{"formula": "ordered Sc0.5Al0.5N", "sg": "P3m1", "xc": "PET-OMat-S (machine-learned potential)", "V/N [Å³ per atom]": 13}
{"formula": "MnNiGeSn", "sg": "F-43m", "xc": "MS2", "remark": "doubtful: it includes the strain energy of another functional's geometry", "ΔEf [eV atom⁻¹]": 0.2}
{"formula": "AlTa2IrCo8", "sg": "Cm", "xc": "PBE", "V/N [Å³ per atom]": 12}
{"formula": "Al4NSb3", "sg": "Cmmm", "xc": "r²SCAN", "ΔEf [eV atom⁻¹]": 0.4}
{"formula": "Ge2P2Te", "case": "atomically thin sheet, +2.4% in-plane biaxial strain", "xc": "MACE-MPA-0 (machine-learned potential)", "lowest optical-branch frequency at the BZ center (negative for an imaginary mode) [cm⁻¹]": 14.92}
{"formula": "Ba2PbSnO6", "sg": "P4/mmm", "xc": "SevenNet-l3i5 (machine-learned potential)", "V/N [Å³ per atom]": 16}
{"formula": "SnCO4", "sg": "Cc", "case": "+1% biaxial strain in the (001) plane", "xc": "PET-MAD-S 1.6+D3(BJ) (machine-learned potential)", "V/N [Å³ per atom]": 12}
{"formula": "InTe", "sg": "P63/mmc", "xc": "PBEsol+D3(BJ)", "lowest optical-branch frequency at the BZ center (negative for an imaginary mode) [cm⁻¹]": 16.18}
{"formula": "face-centered cubic silver", "case": "+3.6% strain applied along the [110] axis", "expt.": "unstrained Ag (Fm-3m): volume = 16.87 Å³/atom (diffraction)", "xc": "EAM (force field)", "V/N [Å³ per atom]": 17}
{"formula": "PbTiBr6", "case": "sheet", "xc": "HSE06", "ionization energy [eV]": 7.2}
{"formula": "ReAsBr", "sg": "P-6m2", "case": "in the RePBr lattice", "xc": "PBE+rVV10L", "density of states within about 0.2 eV of the Fermi energy [states/eV per atom]": 0.925, "spin polarization near the Fermi level [%]": 13.79, "maximum site-projected spin moment [Bohr magnetons]": 0.557}
{"formula": "L11 NiCu", "xc": "SevenNet-l3i5 (machine-learned potential)", "ΔEf [eV atom⁻¹]": 0.0}